Zn2SSe (P3m1) by PBEsol (remark: without LO-TO splitting) => top zone-centre optical mode 302 cm-1
InSnTe2 (P4/mmm) by r²SCAN (remark: without LO-TO splitting) => top zone-centre optical mode 97 cm-1
cubic tantalum carbide by PBEsol (remark: without LO-TO splitting) => top zone-centre optical mode 563 cm-1
Ru₂NbTi (#123), under uniaxial strain of -0.75% in the [110] direction by PBEsol (remark: without LO-TO splitting) => top zone-centre optical mode 299 cm-1
rock-salt indium antimonide (#225), (001) biaxial strain, ε∥ = +1.5%, ε⊥ = 0 by r²SCAN (remark: without LO-TO splitting) => top zone-centre optical mode 105 cm-1 [experiment: unstrained InSb (zinc blende, F-43m): highest zone-centre phonon = 180 cm⁻¹ (Raman spectroscopy)]
fluorite-type Al2Cu (Fm-3m), +3% biaxial strain in the (001) plane, other dimensions held by EAM (force field) (remark: without LO-TO splitting) => top zone-centre optical mode 290 cm-1
PbHfMg₂O₆ (#38) by LDA (remark: without LO-TO splitting) => top zone-centre optical mode 884 cm-1
AlSc₂PAs₂ (#187) by SevenNet-l3i5 (machine-learned potential) (remark: doubtful: it relaxed to a cell whose proportions differ from the given one's by over 8%; without LO-TO splitting) => top zone-centre optical mode 372 cm-1
NbTaSe₅ (#6) by MACE-MPA-0 (machine-learned potential) (remark: without LO-TO splitting) => top zone-centre optical mode 208 cm-1
Al₄P₃As (#160) by BLYP (remark: without LO-TO splitting) => top zone-centre optical mode 438 cm-1
KSrN (P42/mmc) by PET-MAD-S 1.6 (machine-learned potential) (remark: without LO-TO splitting) => top zone-centre optical mode 503 cm-1
PbK₂PBr (#65) by PET-OMAD-S (machine-learned potential) (remark: without LO-TO splitting) => top zone-centre optical mode 214 cm-1
GeSi₂ (#74), at 4.5 GPa by PBEsol (remark: without LO-TO splitting) => top zone-centre optical mode 522 cm-1
NiPt₂TiSi₄ (#6) by MACE-MPA-0 (machine-learned potential) (remark: without LO-TO splitting) => top zone-centre optical mode 340 cm-1
3R-molybdenum disulfide, (0001) biaxial strain, ε∥ = +2.25%, ε⊥ = 0 by MACE-MPA-0+D3(BJ) (machine-learned potential) (remark: without LO-TO splitting) => top zone-centre optical mode 463 cm-1 [experiment: unstrained MoS2 (P63/mmc): highest zone-centre phonon = 470 cm⁻¹ (300 K, infrared reflectivity)]
HZO (#65) by LDA (remark: without LO-TO splitting) => top zone-centre optical mode 802 cm-1